First-principles data

[DFT (r2SCAN)] GeSi4C (space group Cm): mean density of states in a window of roughly ±0.2 eV centred on EF = 0.048 states/eV per atom
[PET-OMat-S (machine-learned potential)] MgCd3Hg2Se2Te4 (space group P1): polycrystalline shear modulus in the Voigt-Reuss-Hill approximation = 13.84 GPa, Hill-averaged Young's modulus = 36.85 GPa, highest zone-center phonon frequency of the computed cell = 248.7 cm-1, mixing energy relative to Cd2HgSeTe2 and Mg2HgSeTe2 in the Cm structure = -2.362 meV per atom, Poisson's ratio (Voigt–Reuss–Hill average) = 0.331, longitudinal sound speed in the polycrystalline material = 3.062 km s⁻¹
[Tersoff (force field)] zincite (ZnO), shear strain of +2.25% between the [0001] and [1-100] directions: E_strained − E_unstrained = 0.800 meV per atom, shear stress component = 0.933 GPa
[AM05] Sc2MnAuC (space group P4/mmm), at a pressure of 4 GPa (remark: not the ground state): mean density of states in a window of roughly ±0.2 eV centred on EF = 0.774 states/eV per atom, spin polarisation near the Fermi level = -26.18 %, maximum local spin moment = 2.388 μ_B
[DFT (PBEsol)] HfTa2O7 (space group Pa-3): CBM effective mass = 0.73 m₀
[DFT (PBEsol)] MgLa2TiO6 (space group C2/m), under uniaxial strain of +2.4% in the [001] direction, other dimensions fixed: lowest zone-center optical phonon frequency (negative if imaginary) = 86.68 cm-1, mean electronic dielectric constant ε∞ = 5.315, n∞ (orientational average) = 2.305
[hybrid DFT (HSE06)] Ti2TaAl3 (space group Pmmm): lowest zone-center optical phonon frequency (negative if imaginary) = 77.66 cm-1
[rVV10] HfMo3S5Te3 (space group P3m1): bulk modulus K = 46 GPa
[DFT (r2SCAN)] LaNiSb (space group P6_3/mmc): lattice parameter a = 4.398 Å, c-axis length = 8.535 Å, mass density = 7.420 g cm⁻³, average nearest-neighbour interatomic distance = 2.798 Å; vs lab value: a = 4.406, c = 8.396 Å (X-ray powder diffraction)
[DFT (r2SCAN)] CaZnSi2 (space group R-3m): mean carrier speed at the Fermi energy = 7.325 10⁵ m/s, directionally averaged bare plasma frequency = 6.407 eV, intraband plasma energy for polarisation parallel to the basal plane = 7.464 eV, Drude plasma energy ħω_p along the c axis = 3.425 eV, direction-averaged ρλ = 11.44 10⁻¹⁶ Ω m², basal-plane ρλ = 8.712 10⁻¹⁶ Ω m²
[hybrid DFT (HSE06)] Ba2V3O9 (space group P2_1): atomic volume = 15.1 Å3/atom; vs lab value: volume = 14.70 Å³/atom (diffraction)
[LAK] WTiMo2Te8 (space group Pmm2), at a pressure of 2 GPa: mean density of states in a window of roughly ±0.4 eV centred on EF = 0.376 states/eV per atom
[hybrid DFT (HSE06)] Sr2CoAuN (space group P4/mmm) (remark: without LO-TO splitting): highest optical phonon frequency at Γ = 764 cm-1
[BLYP] Hf4PtCu (space group P4/mmm) (remark: doubtful: it includes the strain energy of another functional's geometry): formation enthalpy = -0.46 eV per atom
[DFT (PBEsol)] NiAg5 (space group Cmmm) (remark: without LO-TO splitting): highest optical phonon frequency at Γ = 194 cm-1
[r²SCAN+rVV10] NbWSe2Te2 (space group P-6m2): formation enthalpy = -0.49 eV per atom